Computed values

Q: What does GGA-PBEsol give for Ti₆Ga₂P (space group P6̄2m)?
A: The density of states within about 0.2 eV of the Fermi level is 0.835 states/eV per atom.

Q: What does HSEsol give for Sr₂Au₂Bi (space group Cmmm)?
A: The volume is 27.5 Å³ per atom.

Q: What does GGA-PBEsol give for Cd₂SnSiAs₄ (space group Aem2)?
A: The energy relative to the I-4 order is 19.96 meV/atom.

Q: What does PET-MAD-S 1.6 (machine-learned potential) give for AlGaS₂Te (space group Cc)?
A: The volume is 25.8 Å³ per atom.

Q: What does LAK give for BaSc₂Te₄O₁₂ (space group P1̄)?
A: The onset of strong absorption (10 per μm) is 4.320 eV, the reflectance at 589 nm is 11.14 %, the refractive index at 589 nm is 2.002, the extinction coefficient at 589 nm is 0.000, the refractive index at 193 nm is 2.326 and the extinction coefficient at 193 nm is 1.107.

Q: What does GGA-PBEsol give for KHSe (space group P2₁/m)?
A: The lowest optical phonon at the zone centre (negative if imaginary) is 39.60 cm⁻¹, the mean electronic relative permittivity is 3.374 and the long-wavelength refractive index (mean over directions) is 1.837.

Q: What does HSE06 give for Ag3AsO4 (space group P-43n) (at 2 GPa) (remark: doubtful)?
A: The calculated band gap is 1.17 eV.
Experiment gives Ag3AsO4 (P-43n) at ambient pressure a band gap of 1.55 eV (powder, diffuse reflectance).

Task: estimate the HSE06+D3(BJ) result for C7H13ClN2O5 (space group P21/c) (+1.2% shear strain between [001] and [010]) (remark: doubtful: the cell isn't fully relaxed).
Answer: mean electron mass 3.71 electron masses

Task: estimate the PET-OMAD-S (machine-learned potential) result for TaNbN (space group Cm).
Answer: shear modulus (Hill average) 114.8 GPa, Young's modulus (Hill average) 298.5 GPa, Poisson's ratio (Hill average) 0.300, longitudinal speed of sound in a polycrystal 5.758 km/s, transverse speed of sound in a polycrystal 3.079 km/s and elastic Debye temperature 433.8 K

Task: estimate the rSCAN result for AlPSiS (space group P3m1).
Answer: mean electron mass 0.56 electron masses

Task: estimate the GGA-PBEsol result for neptunium disilicide (space group C2/c).
Answer: volume 17.6 Å³ per atom

Q: What does PET-OMat-S (machine-learned potential) give for Hf₅SnSi₂ (space group I4/mcm)?
A: The volume is 19.6 Å³ per atom.